Calculated properties

Crystal, Symmetry, Method, Result, expt.
nickel(II) tellurite (NiTeO3), "Pnma, orthorhombic", r2SCAN, shear modulus μ 67 GPa; elastic modulus (E) 169 GPa, -
Sr2CrNpO6, "I4/m, tetragonal", r²SCAN+U, net spin moment 0.0 μB/atom, -
yttrium nickelate (YNiO3), "R-3, rhombohedral", r²SCAN+U, density 6.18 g/cm³, -
lithium pentaferrite (LiFe5O8), "R-3m, rhombohedral", HSE06, volume 10 Å^3/atom, LiFe5O8 (P4332): volume = 10.32 Å³/atom (diffraction)